First-principles data

* cubic SrHfO3 (Pm-3m), (110) facet, top layer half a layer of O, then SrHfO, from the bulk band edges: r2SCAN meta-GGA IP 6.33 eV
* ZnIn4P4S (R3m), (01-120) surface, ending in ZnIn4P4S over ZnIn4P4S, from the bulk band edges: HSE06 hybrid DFT IP 5.36 eV
* Ruddlesden–Popper La4Co3O10 (P2_1/c): r2SCAN meta-GGA cell volume per atom 12.3 A^3/atom
* ramsdellite-type TiO2, (101) facet, top layer O, then TiO, from the bulk band edges: r2SCAN meta-GGA IP 7.98 eV; vs experiment: TiO2 (I41/amd): ionisation energy 8.07 eV ((101) face, photoelectron spectroscopy)
* molybdenite (MoS2) (P6_3/mmc), pair made of the H interstitial and a Mo vacancy defect: r2SCAN meta-GGA trap level E_t − E_v (1-/0) 0.11 eV, trap level E_t − E_v (2-/1-) 0.60 eV
* tetragonal perovskite SrRuO3 (I4/mcm), dilute O-site N: r2SCAN meta-GGA (remark: with a chemical potential of -1.92 eV for the replaced atom) solution enthalpy referenced to the pure solute element 0.64 eV
* SrMg3SiN4 (I4_1/a), Mg antisite on the Sr site, defect formation energy minimized over growth conditions: r²SCAN with HSE06 band edges E_f(q = 0, E_F = E_VBM) 1.27 eV, E_f(q = -1, E_F = E_VBM) 4.86 eV, E_f(q = -2, E_F = E_VBM) 8.89 eV
* Ti7VN8 (Fm-3m), paired Ti-on-V and V-on-Ti antisites, charge: 0: r2SCAN meta-GGA site-exchange energy for two neighboring atoms 0.05 eV